{"compound": "Ba2Pt5Ge4", "space_group": "Cmce", "method": "r2SCAN", "states at Fermi level with spin-orbit coupling [per eV per atom]": 0.39}
{"compound": "cesium indium titanium chloride (Cs2InTiCl6)", "space_group": "Immm, #71", "method": "r2SCAN+U+rVV10", "electrons per atom (filled shells, Cs 5p)": 6.0, "band centre from the valence band top (filled shells, Cs 5p) [eV]": -7.99, "electrons per atom (filled shells, In 5s)": 1.9, "band centre from the valence band top (filled shells, In 5s) [eV]": -2.11, "electrons per atom (filled shells, In 5p)": 0.9, "electrons per atom (filled shells, Ti 3d)": 2.4}
{"compound": "zinc tin fluoride (ZnSnF4)", "space_group": "P-1, #2", "method": "r2SCAN", "elastic constant (C24) [GPa]": 8.1, "elastic constant (C25) [GPa]": 7.1, "elastic constant (C26) [GPa]": 5.5, "elastic constant (C34) [GPa]": 1.9, "elastic constant (C35) [GPa]": 14.6, "elastic constant (C36) [GPa]": 1.6}
{"compound": "cubic GaV4S8", "observed": "bulk modulus 116.3 GPa (single crystal, 295 K, single-crystal synchrotron X-ray diffraction in a diamond anvil cell)", "method": "r2SCAN", "shear modulus [GPa]": 50.6, "Young's modulus [GPa]": 126, "Poisson ratio": 0.24, "density [g/cm³]": 3.85, "hydrostatic bulk modulus [GPa]": 81.3, "universal anisotropy index": 0.12}
{"compound": "barium cobalt palladium antimonide (BaCoPdSb2)", "space_group": "P4/nmm, #129", "method": "r2SCAN", "electrons per atom (filled shells, Sb 5s)": 1.7, "band centre from the Fermi level (filled shells, Sb 5s) [eV]": -9.57, "electrons per atom (filled shells, Sb 5p)": 3.9, "band centre from the Fermi level (filled shells, Sb 5p) [eV]": -3.10}
{"compound": "Ta4GeC2P", "space_group": "P-6m2, #187", "method": "r2SCAN", "absorption of a small sphere in water (400 to 700 nm) [μm²/μm³]": 13, "absorption of a small sphere in water (700 to 1350 nm) [μm²/μm³]": 4.3}
{"compound": "Mg6PdSn", "space_group": "P4/mmm", "method": "r2SCAN", "volume [Å³/atom]": 20.1}
{"compound": "titanium vanadium oxide (TiV2O6)", "space_group": "C2/m, #12", "method": "HSE06", "sizes of the largest moments within atomic spheres (V) [μB]": 0.72}
{"compound": "LaCeRu2Sn2", "space_group": "Cm", "system": "99Ru Mössbauer spectrum", "method": "r2SCAN", "mean isomer shift against Ru metal [mm/s]": -0.46}
{"compound": "Cu-Al-Sn compound Cu6AlSn", "space_group": "Pmm2, #25", "method": "r2SCAN", "wavelength (dip in reflectance) [nm]": 560, "reflectance (dip in reflectance) [%]": 31}
{"compound": "zinc disulfate", "space_group": "P-1, #2", "method": "r2SCAN + SOC", "r2SCAN gap with the coupling [eV]": 5.64}
{"compound": "mercury indium gallium selenide (HgInGaSe4)", "space_group": "I-4, #82", "method": "r2SCAN+rVV10 shifted to the HSE06 gap", "calculated onset above band gap [eV]": 0.04, "onset of direct absorption at 10 per μm [eV]": 2.86, "direct absorption at 589 nm [per μm]": 4.6, "efficiency of an ideal solar cell 0.5 μm thick by direct absorption [%]": 27.5}
{"compound": "manganese cordierite Mn2Al4Si5O18", "method": "r2SCAN+U", "mean spins with what they induce (Mn) [μB]": 5}
{"compound": "Li2FeIn(P2O7)2", "space_group": "P1, #1", "method": "r2SCAN+U", "mean Bader basin volume (Li) [Å³]": 3.5, "mean Bader basin volume (Fe) [Å³]": 7.5, "mean Bader basin volume (In) [Å³]": 11.4, "mean Bader basin volume (P) [Å³]": 2.8, "mean Bader basin volume (O) [Å³]": 16.2}
{"compound": "ZnCr5Se8", "space_group": "F-43m", "method": "r2SCAN", "states at the Fermi level per eV per atom of its element (Zn 3d)": 0.008, "states at the Fermi level per eV per atom of its element (Cr 3d)": 0.62, "states at the Fermi level per eV per atom of its element (Se 4p)": 0.27}
{"compound": "potassium calcium nickel fluoride (K2CaNiF6)", "space_group": "Fm-3m, #225", "method": "r2SCAN+U", "energy of formation [eV/atom]": -3.19}
{"compound": "β′-AgCd", "method": "r2SCAN", "permittivity at 633 nm (ε1)": -5.4, "permittivity at 633 nm (ε2)": 8.5}
{"compound": "Ba-Pd-In compound Ba3Pd4In2", "space_group": "C2/m, #12", "method": "r2SCAN", "plasma frequency [eV]": 3.21, "rms Fermi velocity [×10⁵ m/s]": 4.89, "resistivity times mean free path [×10⁻¹⁶ Ω m²]": 24.9, "lowest plasma frequency [eV]": 1.98, "highest plasma frequency [eV]": 4.18, "resistivity times mean free path along best axis [×10⁻¹⁶ Ω m²]": 16.2}
{"compound": "hafnium aluminum germanide (Hf4AlGe7)", "space_group": "I-4m2, #119", "method": "r2SCAN", "plasma frequency [eV]": 2.77, "rms Fermi velocity [×10⁵ m/s]": 5.53, "resistivity times mean free path [×10⁻¹⁶ Ω m²]": 38.0, "lowest plasma frequency [eV]": 1.85, "highest plasma frequency [eV]": 3.13, "resistivity times mean free path along best axis [×10⁻¹⁶ Ω m²]": 30.1}
{"compound": "Li(NH3)B3H8", "space_group": "Cc, #9", "method": "HSE06", "calculated least direct gap [eV]": 7.46, "calculated band gap with spin-orbit coupling [eV]": 7.40}
{"compound": "Ca2NiTaO6", "space_group": "P21/m", "method": "r2SCAN+U", "net moment [μB/atom]": 0.10}
{"compound": "Cu6GaSn", "space_group": "P-6m2", "method": "r2SCAN", "colour CIELAB (L*)": 75, "colour CIELAB (a*)": -2, "colour CIELAB (b*)": -7, "colour CIELAB (C*)": 7}
{"compound": "Sr3Cu2Cd2P4", "space_group": "P-3m1", "method": "r2SCAN", "field gradient Vzz (Cu) [×10²¹ V/m²]": 10.6, "field gradient's asymmetry (Cu)": 0.00, "quadrupole coupling size (Cu) [MHz]": 56.2, "highest NQR line (Cu) [MHz]": 28.1, "field gradient Vzz (Cd) [×10²¹ V/m²]": 6.43, "field gradient's asymmetry (Cd)": 0.00}
{"compound": "barium silver tin oxide (Ba4AgSn3O12)", "space_group": "Im-3m, #229", "method": "r2SCAN", "mean Bader charge (Ag) [e]": 1.42, "mean Bader charge (Ba) [e]": 1.59, "mean Bader charge (Sn) [e]": 2.57, "mean Bader charge (O) [e]": -1.29}